## monoclinic gallium(III) oxide, C–C defect pair (C_O–C_O)
DFT-HSE06 results
metastable ε(+3/+2) − Ev: 1.12 eV
metastable Ec − ε(+3/+2): 3.07 eV
metastable ε(+1/0) − Ev: 2.98 eV
metastable Ec − ε(+1/0): 1.20 eV
metastable ε(0/−1) − Ev: 2.86 eV
metastable Ec − ε(0/−1): 1.32 eV

## pyrochlore scandium disilicate, Sc antisite on the Si site (Sc_Si)
r²SCAN with HSE06 band edges results
remark: further charges may be stable
0–0 transition energy for electron capture starting from charge state 0: 4.47 eV
relaxation energy for electron capture in charge state 0: 1.35 eV
⟨ħω⟩ (e⁻ capture, initial q = 0): 76 meV
lower bound on the Huang–Rhys factor S for electron capture in charge state 0: 17.8
classical barrier for electron capture by multiphonon emission at a center of charge 0: 1.80 eV
peak photon energy emitted if electron capture by the 0 charge state is radiative: 3.12 eV

## Sc5Ge3 (P63/mcm), dilute Ga solute
DFT-r2SCAN results
remark: it replaces Ge
ΔH_sol at saturation: -0.06 eV
solute misfit volume: 2.0 Å³ per solute atom

## Zr3Sr2O8 (C2/m), Sr antisite on the Zr site (Sr_Zr), 4h site at (0, 0.26, 0.5), under the most favorable growth conditions for the defect
r²SCAN with HSE06 band edges results
defect formation energy at mid-gap: 1.55 eV

## GaInAs2 (P-4m2), migration of the Mo interstitial, ordered zinc-blende, doubly positive, unpaired electrons: 2
DFT-HSE06 results
remark: The search reached its limit of time before it had tried every likely hop, so a lower path is likelier than usual; If the spin changes on the way, to 4 unpaired electrons, the barrier in r2SCAN could be as low as 0.62 eV; If the spin changes on the way, to 4 unpaired electrons, the barrier in HSE06 could be as low as 0.62 eV
(0 0 1) in-plane migration barrier: 0.91 eV

## MnN (Pmmn), (010) surface, ending in N over Mn
DFT-r2SCAN results
direction-averaged surface stress (tensile positive): 3.4 N/m

## AgZn3InS5 (P1), Al on Zn's site, site 1a at 0.5 0.94 0.79
r²SCAN with HSE06 band edges results
remark: further charges may be stable
number of unpaired electrons in the +1 charge state: 0.00
number of unpaired electrons in the 0 charge state: 1

## scheelite lutetium niobate (I41/a), (101) slab, top layer O, then Lu, from the bulk band edges
DFT-r2SCAN results
valence band maximum below the vacuum level: 6.0 eV

## Ca2ZnN2 (I4/mmm), (101) surface, ending in Ca over N
DFT-r2SCAN results
surface energy per unit area: 1.3 J/m²

## B8 barium monoxide, (10-10) slab, top layer Ba, then 2 O, from the bulk band edges
DFT-HSE06 results
EA: -1.5 eV
expt.: BaO (Fm-3m): electron affinity = 0.57 eV (powder, quoted from Tsou and Hensley)

## CuNdS2 (P21/c), missing Nd atom (v_Nd), under the most favorable growth conditions for the defect
r²SCAN with HSE06 band edges results
ΔEf(q = +1) with the Fermi energy at the VBM: 2.82 eV
ΔEf(q = -1) with the Fermi energy at the VBM: 3.16 eV
ΔEf(q = -2) with the Fermi energy at the VBM: 4.05 eV
ΔEf(q = -3) with the Fermi energy at the VBM: 4.39 eV

## EuCsS2 (R-3m), (10-14) slab, top layer S, then CsEu
r²SCAN+rVV10 results
change in distance of the outermost S atoms from the slab midplane on relaxation: -0.05 Å

## Nb3ZrC4 (R-3m), (01-18) slab, top layer Nb3ZrC4, then Nb3ZrC4
DFT-r2SCAN results
work function Φ: 3.5 eV

## Ga2Al4O9 (P-3c1), (10-10) surface, ending in O over Al2O2, from the bulk band edges
DFT-HSE06 results
valence band maximum below the vacuum level: 8.8 eV

## InHfCu2 (Fm-3m), (110) slab, top layer InHfCu2, then InHfCu2
DFT-r2SCAN results
work function Φ: 4.6 eV

## BaCoP2O8 (C2/m), paired Ba-on-Co and Co-on-Ba antisites, charge: 0
r²SCAN+U results
antisite pair formation energy (nearby sites): 6.02 eV

## Bi2SrO4 (C2/m), La dopant on a Sr site (La_Sr), under the most favorable growth conditions for the defect
r²SCAN+rVV10 with HSE06 band edges results
remark: further charges may be stable
defect formation energy at mid-gap: -0.47 eV

## Sn2Ir (Fm-3m), (100) slab, top layer a half layer of Ir, then 2 Sn
DFT-r2SCAN results
surface energy per unit area: 1.4 J/m²

## ErNaO2 (C2/c), N dopant on an O site (N_O), 8f (0.23, 0.31, 0.71)
r²SCAN with HSE06 band edges results
FWHM at 300 K of the luminescence from electron capture by a centre of charge 0: 0.65 eV

## CoSrKH6 (F-43m), Y dopant on a Sr site (Y_Sr)
DD-RSH-CAM results
remark: further charges may be stable
ε(+1/0) − Ev: 5.04 eV
Ec − ε(+1/0): 1.88 eV

## Bi4Te5Se (C2/m), (100) surface, ending in half a plane of TeSe over Bi
r²SCAN+rVV10 results
work function Φ: 4.5 eV

## La2Mo2O7 (Pnnm), (001) surface, ending in La2Mo2O7 over La2Mo2O7
DFT-r2SCAN results
direction-averaged surface stress (tensile positive): 0.7 N/m

## Ga2Ca3P4 (C2/c)
DFT-r2SCAN results
enthalpy of formation: -1.1 eV/atom

## Ba4Nb1.5Ta0.5O9 (P63/m), disordered solid solution
DFT-r2SCAN results
cell volume per atom: 18 Å³/atom